compound & space group & case & method & result & lab value \\
\hline
MgHfPd$_2$ & P4/mmm & - & PBEsol & lattice parameter along the a axis 3.259 Å; lattice parameter c 6.438 Å; crystal density 10.10 g/cc; mean nearest-neighbour (NN) spacing 2.796 Å & - \\
bcc W & - & - & r2SCAN & lattice parameter along the a axis 3.169 Å; crystal density 19.18 g/cc; mean nearest-neighbour (NN) spacing 2.744 Å; mean bond length at the W site for 8-fold coordination 2.744 Å & a = 3.16 Å (bcc, 298 K), density = 19.3 g/cm³ (bcc, wire) \\
Nb$_2$Pd$_3$ & Immm & - & r2SCAN & lattice parameter along the a axis 2.792 Å; b-axis length 3.996 Å; lattice parameter c 14.21 Å; crystal density 10.58 g/cc; mean nearest-neighbour (NN) spacing 2.771 Å & - \\
Ni$_2$AuSn & I4/mmm & - & r2SCAN & lattice parameter along the a axis 5.795 Å; lattice parameter c 6.882 Å; crystal density 12.45 g/cc; mean nearest-neighbour (NN) spacing 2.677 Å & - \\
CsRbHOCl & P1 & (001)-plane biaxial strain: +0.75% & r2SCAN & lattice parameter along the a axis 4.521 Å; b-axis length 4.518 Å; lattice parameter c 6.930 Å; crystal density 3.248 g/cc; mean nearest-neighbour (NN) spacing 2.117 Å; shortest Cl nearest-neighbour distance 2.916 Å & - \\
Zr6WPt & I4/mmm & at 3 GPa & r2SCAN & lattice parameter along the a axis 4.682 Å; lattice parameter c 14.77 Å; crystal density 9.502 g/cc; mean nearest-neighbour (NN) spacing 2.907 Å; shortest Pt nearest-neighbour distance 2.861 Å; distance from Pt to its farthest first-shell neighbor 2.861 Å & - \\
AuMgBi & F$\bar{4}$3m & at p = 3 GPa & r2SCAN & lattice parameter along the a axis 6.559 Å; crystal density 10.13 g/cc; mean nearest-neighbour (NN) spacing 2.840 Å; average Au-site bond length (8 nearest neighbors) 2.840 Å & - \\
AcAgOSe & P4/nmm & (110)-plane biaxial strain: +0.5% & r2SCAN & lattice parameter along the a axis 4.245 Å; lattice parameter c 9.555 Å; crystal density 8.291 g/cc; mean nearest-neighbour (NN) spacing 2.628 Å; shortest Ag nearest-neighbour distance 2.778 Å; distance from Ag to its farthest first-shell neighbor 3.015 Å & - \\
PtPbBiO$_6$ & P312 & (0001)-plane biaxial strain: -1.2% & r2SCAN & lattice parameter along the a axis 5.382 Å; lattice parameter c 4.973 Å; crystal density 9.415 g/cc; mean nearest-neighbour (NN) spacing 2.047 Å; shortest O nearest-neighbour distance 1.988 Å; distance from O to its farthest first-shell neighbor 2.127 Å & - \\
CuPN$_2$ & I$\bar{4}$2d & - & r2SCAN & lattice parameter along the a axis 4.460 Å; lattice parameter c 7.671 Å; crystal density 5.334 g/cc; mean nearest-neighbour (NN) spacing 1.757 Å & a = 4.503, c = 7.616 Å (powder X-ray diffraction) \\
Al$_4$NP$_2$Sb & P$\bar{4}$m2 & (110)-plane biaxial strain: -1.6% & HSE06 & lattice parameter along the a axis 3.816 Å; lattice parameter c 10.24 Å; crystal density 3.405 g/cc; mean nearest-neighbour (NN) spacing 2.251 Å; shortest P nearest-neighbour distance 2.337 Å; distance from P to its farthest first-shell neighbor 2.344 Å & - \\
Nb$_5$Fe & P4/mmm & (001)-plane biaxial strain: -0.8% & r2SCAN & lattice parameter along the a axis 3.217 Å; lattice parameter c 9.761 Å; crystal density 8.556 g/cc; mean nearest-neighbour (NN) spacing 2.774 Å; shortest Fe nearest-neighbour distance 2.725 Å; distance from Fe to its farthest first-shell neighbor 2.725 Å & - \\